Simulation summary

- VTiCN in P4/mmm, +1% uniaxial strain along [001]: PW91 density of states within about 0.2 eV of the Fermi level 0.545 states/eV per atom, mean Fermi velocity 4.809 10⁵ m/s
- copper aluminum oxide (CuAlO₂) in P3m1, no. 156: DFT (PBE) (remark: doubtful) density of states within about 0.2 eV of the Fermi level 0.288 states/eV per atom
- Ru₃Ir₂Co in C2/m, no. 12, biaxial ε_∥ = +1%, (100) plane: DFT-LDA density of states within about 0.2 eV of the Fermi level 1.083 states/eV per atom, largest spin moment on one atom 0.008 μB
- titanium nitride (TiN) in Fm3̄m, no. 225, fixed ScN cell: DFT (PBEsol) density of states within about 0.2 eV of the Fermi level 0.524 states/eV per atom, mean Fermi velocity 5.980 10⁵ m/s, shear modulus (Hill average) 115.4 GPa, Young's modulus (Hill average) 266.8 GPa, elastic constant C11 246.8 GPa, elastic constant C12 70.52 GPa; vs experimental value: unstrained TiN (Fm-3m): shear modulus = 173 GPa (Brillouin scattering), Young's modulus = 350 GPa; unstrained TiN (cubic, Fm-3m): C11 = 625 GPa, C12 = 165 GPa
- CuBi in R3̄m, no. 166, fixed CuIn cell: DFT (PBE) density of states within about 0.2 eV of the Fermi level 0.324 states/eV per atom, mean Fermi velocity 13.28 10⁵ m/s
- LaIrSi3 in I4mm, -2.25% biaxial strain in the (110) plane: vdW-DF-cx density of states within about 0.2 eV of the Fermi level 0.326 states/eV per atom, energy relative to the unstrained cell 13.91 meV/atom, mean in-plane stress, positive in tension -5.590 GPa
- fcc nickel: LAK density of states within about 0.2 eV of the Fermi level 1.081 states/eV per atom, mean Fermi velocity 3.845 10⁵ m/s, spin polarisation near the Fermi level -77.32 %, largest spin moment on one atom 0.809 μB; vs experimental value: ordered moment = 0.6 μB (for Ni, reduced to saturation at 0 K)
- SrPbP in P6̄m2, no. 187: PBEsol+D3(BJ) density of states within about 0.2 eV of the Fermi level 0.336 states/eV per atom, mean Fermi velocity 6.559 10⁵ m/s
- Sn₂Ga₂O₅ in P3̄m1, no. 164, fixed Ge₂Ga₂O₅ cell: rev-vdW-DF2 (remark: doubtful) density of states within about 0.2 eV of the Fermi level 0.130 states/eV per atom
- GeV3C3Sn in Pmm2, at 6 GPa: DFT (PBE) density of states within about 0.2 eV of the Fermi level 0.500 states/eV per atom
- ordered Hf₀.₅Zr₀.₅WRe in Imm2, no. 44: DFT (PBE) density of states within about 0.2 eV of the Fermi level 0.637 states/eV per atom
- Hf5O4N in R-3m: revTPSS density of states within about 0.2 eV of the Fermi level 0.366 states/eV per atom